DFT results

Formula, Space group, System, Theory, Remark, Result, experimental value
ScAlN2, P3m1, +2% biaxial strain in the (11-20) plane, OFR2, -, "energy relative to the unstrained cell 7.464 meV/atom; mean in-plane stress, positive in tension 5.180 GPa", -
GaCuNiLa, "R3m, #160", -, HSE, -, density of states within about 0.2 eV of the Fermi level 0.595 states/eV per atom; mean Fermi velocity 4.554 10⁵ m/s; shear modulus (Hill average) 33.00 GPa; Young's modulus (Hill average) 87.15 GPa; elastic constant C11 148.7 GPa; elastic constant C12 71.46 GPa, -
InPtRu2, "I4/mmm, #139", -, GGA-PBEsol, -, density of states within about 0.2 eV of the Fermi level 0.986 states/eV per atom; mean Fermi velocity 3.010 10⁵ m/s; shear modulus (Hill average) 100.8 GPa; Young's modulus (Hill average) 265.5 GPa; elastic constant C11 352.3 GPa; elastic constant C12 170.7 GPa, -
Co2ScYMg, "I-4m2, #119", -, HISS, -, density of states within about 0.2 eV of the Fermi level 0.364 states/eV per atom, -
SnZnHfSc, "P4mm, #99", -, HISS, -, density of states within about 0.2 eV of the Fermi level 0.669 states/eV per atom; mean Fermi velocity 3.919 10⁵ m/s, -
Ni2ZrGe, "P63/mmc, #194", -, GGA-PBEsol, -, bulk modulus 180 GPa, -
Co2PtSc, "P4/mmm, #123", at 10 GPa, PBEsol+SOC, -, "density of states within about 0.2 eV of the Fermi level 1.140 states/eV per atom; largest spin moment on one atom 1.395 μB; largest orbital moment on one atom, in size 0.101 μB", -
D1a Ni4W, -, -1% uniaxial strain along [100], r²SCAN, -, volume 11.3 Å³ per atom, unstrained Ni4W (I4/m): volume 11.67 Å³/atom (diffraction)
Al2Ag2S3Te, "C2, #5", -, r²SCAN0, -, computed band gap 3.63 eV, -
Ba2Ni2In, R-3m, at 1 GPa, HSE, -, density of states within about 0.2 eV of the Fermi level 0.787 states/eV per atom, -
Ga4ScN5, "I4/m, #87", -, r²SCAN+D3(BJ)-ATM, -, static dielectric constant 238.9, -
RbLiH2Cl4, I422, -, PBEsol+D3(BJ), -, lowest optical phonon at the zone centre (negative if imaginary) -175.6 cm⁻¹, -
Al5CuY, "P4/mmm, #123", -, HSE, doubtful: it includes the strain energy of another functional's geometry, formation energy -0.30 eV per atom, -
Sn3HfO8, "C222, #21", -, HSE, -, computed smallest direct gap 4.280 eV, -
AlCuV, "I4mm, #107", on the lattice of TaCuAl, MS1, -, density of states within about 0.2 eV of the Fermi level 0.592 states/eV per atom; mean Fermi velocity 3.206 10⁵ m/s, -
InAl2Y6Cd3, "Immm, #71", -, vdW-DF2, doubtful: it includes the strain energy of another functional's geometry, formation energy -0.36 eV per atom, -
AlPtRuNb, "I-4m2, #119", -, DFT-LDA, -, volume 14.6 Å³ per atom, -
MoZr2HfN4, "P3m1, #156", -, r²SCAN, -, density of states within about 0.2 eV of the Fermi level 0.518 states/eV per atom, -
Zn2CdTe3, "P31m, #157", -, r²SCAN+D3(BJ), -, volume 30.1 Å³ per atom, -
ZnHfAl, "I4mm, #107", -, HSE, -, elastic Debye temperature 298.9 K, -
TiO2, "P3221, #154", -, GGA-PBEsol, -, computed band gap 3.39 eV, TiO2 (phase not stated): band gap 3.03 eV (300 K)
Sn2TiZr2Hf3, "Fmmm, #69", -, GAM, -, density of states within about 0.4 eV of the Fermi level 1.210 states/eV per atom; energy of mixing from Zr5TiSn2 and Hf5TiSn2 in the I4/mmm structure -0.112 meV/atom, -
NbTa5As2P4, "P1, #1", -, r²SCAN, -, density 10.79 g/cm³; mean distance to the nearest neighbour 2.542 Å; lattice constant a 4.763 Å; lattice constant b 6.226 Å; lattice constant c 7.524 Å; mean distance from Nb to its 6 nearest neighbours 2.568 Å, -
GaRhV6, "Pm-3, #200", -, PET-OMat-S (machine-learned potential), -, bulk modulus 185 GPa, -
SrAg2Se2, P-3m1, -, HSE, without LO-TO splitting, highest zone-center phonon 160 cm⁻¹, -
VHf3Ta2C3, "P3m1, #156", -, r²SCAN+D3(BJ), -, volume 14.3 Å³ per atom, -
InSc2N3, "I4/mmm, #139", -, B3LYP, -, computed band gap 2.04 eV, -
Ni5TiP, "P4/mmm, #123", -, DFT-LDA, -, density of states within about 0.2 eV of the Fermi level 0.519 states/eV per atom, -
GaInCdSe2Te2, "C2, #5", -, r²SCAN, -, hole mass (harmonic mean over directions) 0.296 m_e; highest zone-centre vibration of the computed cell 236.7 cm⁻¹; energy of mixing from CdGa2Se2Te2 and CdIn2Se2Te2 in the C2 structure -0.835 meV/atom, -
CuPdRuNb, "Pmmm, #47", -, GGA-PBEsol, -, computed band gap 0.00 eV, -
AgCu3ScMg, "R3m, #160", -, GGA-PBEsol, -, bulk modulus 110 GPa, -
GaBrI2, "P-1, #2", at 4 GPa, r²SCAN+D3(BJ), -, computed smallest direct gap 2.015 eV, -